DFT results

We ran SevenNet-0 (machine-learned potential) on B2 RhY [Pm-3m] and found that its atomic volume is 20.4 Å³ per atom. In experiments on it, the volume is 19.77 Å³/atom (diffraction).